Computed values

crystal & symmetry & functional & volume [Å³ per atom] & lab value \\
\hline
Co₃Pb₅Ge & C2/m, #12 & r²SCAN & 22.7 & - \\
rock-salt GeSe & Fm-3m & r²SCAN & 22.2 & GeSe (Pnma): volume = 22.57 Å³/atom (diffraction) \\
Pt5AgAs & P4/mmm & r²SCAN & 16.2 & - \\
Ni₃Pt₄Ga & I4/mmm, #139 & LDA & 12.8 & - \\